Calculated properties

formula & space group & experiment & method & cell volume per atom [Å³ per atom] \\
\hline
RbNa5Hg2 & Immm & - & DFT (r2SCAN) & 35.7 \\
YInO3 & Pnma & YInO3 (P63cm): volume = 13.86 Å³/atom (diffraction) & DFT (r2SCAN) & 12.9 \\
BiInO3 & Pna21 & volume = 13.99 Å³/atom (diffraction) & r2SCAN+rVV10 & 13.9 \\
β-gallium oxide hydroxide & - & GaO(OH) (Pnma): volume = 8.22 Å³/atom (293 K, diffraction) & DFT (r2SCAN) & 7.9 \\
tristrontium aluminate & #148 & - & DFT (r2SCAN) & 15.4 \\
Mn2 O6 Ti1 & #162 & - & DFT (r2SCAN) & 9.4 \\
Li4 P2 Sr1 & #166 & - & DFT (r2SCAN) & 17.8 \\
O5 Pb2 Te1 & #15 & volume = 14.66 Å³/atom (diffraction) & r2SCAN+rVV10 & 14.6 \\
KCrF3 & C2/m & volume = 14.55 Å³/atom (diffraction) & r2SCAN+U & 14.6 \\
Zr2Al3 & Fdd2 & - & DFT (r2SCAN) & 18.6 \\
Te4 V3 & #12 & volume = 22.29 Å³/atom (diffraction) & r2SCAN+rVV10 & 23.9 \\
Ba1 C1 F2 O3 Zn1 & #176 & volume = 12.56 Å³/atom (diffraction) & DFT (r2SCAN) & 12.5 \\
Ga1 Pd1 Sr2 & #160 & - & r2SCAN+rVV10 & 33.3 \\
Ag2 Ge1 Hg1 Se3 Te1 & #1 & - & DFT (r2SCAN) & 27.5 \\
L10 iron palladium & - & - & DFT (r2SCAN) & 13.7 \\
Te4 Ti5 & #87 & volume = 21.65 Å³/atom (diffraction) & DFT (r2SCAN) & 23.2 \\
Mn1 Na2 S4 Sn1 & #82 & - & hybrid DFT (HSE06) & 26.0 \\
Hf1 N1 Zr1 & #156 & - & DFT (r2SCAN) & 15.9 \\
Ru4 Si3 Zn1 & #123 & - & DFT (r2SCAN) & 12.5 \\
Ca1 Mn2 O6 Sn1 & #146 & - & r2SCAN+U & 11.8 \\
cubic cadmium(II) sulfide & #216 & volume = 24.81 Å³/atom (diffraction) & HSEsol & 24.6 \\
CsBiO2 & C2/c & - & DFT (r2SCAN) & 24.6 \\
ordered InSb$_{0.125}$P$_{0.875}$ & #216 & - & r2SCAN+rVV10 & 26.5 \\
Ge2 Pt1 Sm2 & #12 & - & DFT (r2SCAN) & 21.9 \\
Bi1 In1 Te1 & #11 & - & r2SCAN+rVV10 & 33.9 \\
Ag2 Cd1 S3 Si1 Te1 & #8 & - & DFT (r2SCAN) & 24.2 \\
Pd2 Sn3 & #194 & - & DFT (r2SCAN) & 21.5 \\
F6 Ir1 Zn1 & #148 & - & DFT (r2SCAN) & 12.4 \\
Sc2Al & P63/mmc & - & DFT (r2SCAN) & 21.3 \\
Cu1 K1 Te2 Zn1 & #119 & - & r2SCANh & 27.4 \\
bismuth oxysulphide & #139 & - & r2SCAN+rVV10 & 17.5 \\
Al1 Fe2 Ho1 & #51 & - & DFT (r2SCAN) & 17.0 \\